An Ag$_\text{Rh}$ center in BaRhIrSn$_{2}$ (P4/nmm) (25% Ag doping) was studied in OFR2, where its N(E) within ~0.4 eV of E$_{F}$ equals 0.678 states/eV per atom.

Ni$_{9}$Ga$_{2}$As (P4/mmm) was studied in PBEsol, where its N(E) within ~0.4 eV of E$_{F}$ equals 0.893 states/eV per atom, its spin polarisation of the electronic states near the Fermi level equals -11.04 % and its largest atomic spin magnetic moment equals 0.160 μB.

Within PBEsol, a Ga$_\text{Si}$ center (site 2 of 3) in Ru$_{7}$Ge$_{2}$Si$_{5}$ (P4/mmm) (20% Ga doping) is found to have a N(E) within ~0.4 eV of E$_{F}$ of 0.235 states/eV per atom.

Within HISS, TaW8 (I4/mmm) (remark: doubtful) is found to have a N(E) within ~0.4 eV of E$_{F}$ of 0.287 states/eV per atom.

Within HSE06, a v$_\text{Ba}$ (q = 0) center in BaFeCoP$_{2}$ (I-4m2) (supercell size: 25 atoms) is found to have a N(E) within ~0.4 eV of E$_{F}$ of 0.212 states/eV per atom.

Within rev-vdW-DF2, a Se$_\text{i}$ (q = 0) center in Sc$_{6}$Te$_{2}$Se (C2/m) (supercell size: 27 atoms) is found to have a N(E) within ~0.4 eV of E$_{F}$ of 0.834 states/eV per atom.

HfTi$_{3}$Zr$_{4}$O$_{4}$ (P3m1) was studied in r2SCAN, where its N(E) within ~0.4 eV of E$_{F}$ equals 0.351 states/eV per atom, its modulus of rigidity (Hill average) equals 103.5 GPa, its VRH-averaged elastic modulus E equals 260.2 GPa, its C$_{11}$ equals 321.5 GPa, its C$_{12}$ equals 89.59 GPa and its C$_{13}$ equals 116.7 GPa.

Within MS-PBEl, a P$_\text{N}$ center (site 4 of 5) in HfZr$_{6}$C$_{2}$N$_{5}$ (Imm2) (site fraction 1/10) is found to have a N(E) within ~0.4 eV of E$_{F}$ of 0.279 states/eV per atom.

A Mn$_\text{V}$ (q = 0) center in VCr$_{2}$Mn$_{3}$ (P4/mmm) (supercell size: 24 atoms) was studied in SCAN (remark: doubtful: the cells may be in different spin or electronic states, so their differences needn't come from the stated change), where its N(E) within ~0.4 eV of E$_{F}$ equals 0.782 states/eV per atom and its cell spin magnetic moment equals 8.673 μB.

MgV$_{2}$O$_{4}$ (I4$_{1}$/amd) was studied in r²SCAN+D3(BJ)-ATM (remark: not the ground state), where its N(E) within ~0.4 eV of E$_{F}$ equals 0.511 states/eV per atom, its spin polarisation of the electronic states near the Fermi level equals 99.44 % and its largest atomic spin magnetic moment equals 1.644 μB. As measured, it has an ordered moment of 0.7 μB (for V, neutron diffraction).

Ni substituting for Co in Ca2CoC2N2 (C2/c) (1 in 4) was studied in r2SCAN, where its N(E) within ~0.4 eV of E$_{F}$ equals 0.248 states/eV per atom.

A v$_\text{Rh}$ (q = 0) center in MgRh$_{2}$PtB (P4/mmm) (supercell size: 30 atoms) was studied in r2SCAN, where its N(E) within ~0.4 eV of E$_{F}$ equals 0.582 states/eV per atom.